First-principles data

Compound, Space group, Case, observed, Functional, Result
Ca5Al2Sb6, Pbam, -, "bulk modulus 39.4 GPa (polycrystal, 300 K, ultrasonic sound velocities)", r2SCAN meta-GGA, B0 43 GPa
VFeCo4Ga2, I41/amd, -, -, r2SCAN meta-GGA, B0 205 GPa
CaScO(BO3), Pnma, temperature: 300, -, HSE06 hybrid DFT, "lattice contribution to the thermal conductivity at 300 K, maximum over all directions (Boltzmann transport, HSE06) 4.17 W/mK; directionally averaged lattice thermal conductivity κL of the isotopically pure crystal at 300 K from the HSE06 phonon BTE 3.28 W/mK; four-phonon scattering fraction for heat-carrying phonons at 300 K (BTE, HSE06) 14.1 %; phonon mean free path at 50% cumulative lattice thermal conductivity at 300 K (BTE, HSE06) 7.9 nm; HSE06 lattice thermal conductivity in the a direction at 300 K from the phonon BTE 2.42 W/mK; bb component of the lattice thermal conductivity tensor at 300 K (BTE with HSE06 force constants) 4.17 W/mK"
MgHfO3 (magnesium hafnate), R3c, -, -, r2SCAN meta-GGA, crystallographic density Dx 7.33 g cm⁻³; ΔE vs. competing phases 32 meV atom⁻¹; cohesive energy 6.76 eV atom⁻¹
Hf5GaSn3, P63/mcm, -, -, r2SCAN meta-GGA, B0 124 GPa
Sr3TaSb3O, Pnma, -, -, r²SCAN+rVV10, elastic shear modulus 16 GPa; Young's modulus E 42 GPa
Mg4VO5, C2/m, -, -, r²SCAN+U, volume per atom 9.5 Å³/atom
Bi4Te3Se3, R3m, -, -, "AMSET without the carriers' screening of phonons (r²SCAN's bands fitted to HSE06's, with spin-orbit coupling)", "AMSET-calculated hole mobility μh at 600 K 15 cm²/(V s); p-type PF_max (AMSET, 600 K) 6.4 μW/(cm K²); AMSET thermopower at 600 K for 10¹⁹ cm⁻³ hole doping 56 μV/K; peak p-type ZT at 600 K with an assumed lattice thermal conductivity 0.30; μh (AMSET, 600 K, second-best axis) 19 cm²/(V s); Fröhlich scattering rate for holes in the pristine material at 600 K 152.8 per ps"